GGA-PBE gives CuMnSb (space group I-4m2) (+2% biaxial strain in (100), no Poisson relaxation) a magnetization M of 0.00 μB per atom. GGA-PBE gives CsKFe4As4 (space group Cmmm) (-0.75% axial strain in the [100] direction) a magnetization M of 0.32 μB per atom. WC predicts that Mn2GaAlSn2 (space group P4mm) (remark: doubtful: the result may owe much to the strain of another method's geometry) has a magnetization M of 0.77 μB per atom. AM05+U predicts that CuFeC2O6 (space group R-3) has a magnetization M of 0.50 μB per atom. GGA-PBE predicts that MoCo2 (space group P6_3/mmc) (in the unit cell of TaCo2) has a magnetization M of 0.97 μB per atom. LDA gives spinel ZnMn2O4 (remark: not the ground state) a magnetization M of 1.13 μB per atom. r²SCAN gives Rb4CoO3 (space group P-1) a magnetization M of 0.38 μB per atom. GGA-PBEsol gives Ba2SmCu3O7 (space group Pmmm) (-3% biaxial strain in (001), no Poisson relaxation) a magnetization M of 0.35 μB per atom. GGA-PBE gives RuCo3Si4 (space group R3) a magnetization M of 0.11 μB per atom. GGA-PBEsol gives CoAgCu4 (space group R-3m) a magnetization M of 0.27 μB per atom. r²SCAN gives Pb7Bi2VO12 (space group C2) a magnetization M of 0.04 μB per atom. GGA-PBEsol predicts that BaCoCO2 (space group P4/mmm) has a magnetization M of 0.16 μB per atom. GGA-PBEsol gives C15 ZrMn2 (space group Fd-3m) a magnetization M of 0.48 μB per atom. LDA predicts that FeNiB (space group Fmmm) (-3% biaxial strain in the (010) plane) has a magnetization M of 0.64 μB per atom. GGA-PBEsol predicts that Pb2TiRuO6 (space group I4/m) (-1.6% axial strain in the [001] direction) has a magnetization M of 0.19 μB per atom. GGA-PBE predicts that Sr8V3Rh2 (space group P-4m2) has a magnetization M of 0.00 μB per atom. r²SCAN predicts that Na2CoNiF6 (space group C2) has a magnetization M of 0.00 μB per atom. PBE+U predicts that GdZnAs (space group P2_1/m) has a magnetization M of 0.00 μB per atom. SCAN predicts that cubic perovskite SrCoO3 (space group Pm-3m) (under biaxial strain of -0.8% in the (001) plane) has a magnetization M of 0.54 μB per atom. Experiment gives unstrained SrCoO3 (cubic perovskite, Pm-3m) a saturation moment per atom of 0.5 μB. GGA-PBEsol predicts that Fe2CoPd2Ni (space group Amm2) has a magnetization M of 1.50 μB per atom. LDA predicts that 1T-VTe2 (space group P-3m1) has a magnetization M of 0.09 μB per atom. GGA-PBE predicts that MgTiCl3 (space group Cmcm) (in the unit cell of MgZrCl3) has a magnetization M of 0.50 μB per atom. r2SCAN+rVV10 gives WReS3Te (space group P3m1) a magnetization M of 0.10 μB per atom. rSCAN predicts that AuCrTe2 (space group P-3m1) has a magnetization M of 0.81 μB per atom.